Calculated properties

CrNi4 (I4/m) / BEEF-vdW / volume 11.0 Å³ per atom
SiS (Cmc21) / rVV10 / volume 22.4 Å³ per atom
SiC (I212121) / non-SCC DFTB (tight binding) / volume 12.1 Å³ per atom [lab value: SiC (R3m): volume = 10.34 Å³/atom (diffraction)]
rhombohedral Ag3AuTeSe (R3), ε_biax = -0.8% in the (0001) plane / DFT-r2SCAN / volume 23.7 Å³ per atom
La4Se3S (Pm-3m) / PET-OMAD-S (machine-learned potential) / volume 26.7 Å³ per atom
Ca4BiSeSI (I-4m2) / DFT-PBEsol / volume 28.5 Å³ per atom
monoclinic Pb4Te2BrCl3 (Cm) / DFT (LDA) / volume 30.2 Å³ per atom
tetragonal Na2AgAsTe4 (I-4) / r2SCAN+D3(BJ) / volume 31.8 Å³ per atom
BaAg2SiSe2S2 (Fmm2) / r2SCAN+D3(BJ) / volume 24.1 Å³ per atom
HfSnS4 (P3m1), +3% uniaxial strain along [1-100] / PET-OMat-S+D3(BJ) (machine-learned potential) / volume 22.7 Å³ per atom
MgIn2SnN4 (I-42m) / DFT-r2SCAN / volume 14.8 Å³ per atom
beta-HfMo2O8 (C2/c), +1% biaxial strain in the (001) plane / DFT-r2SCAN / volume 13.1 Å³ per atom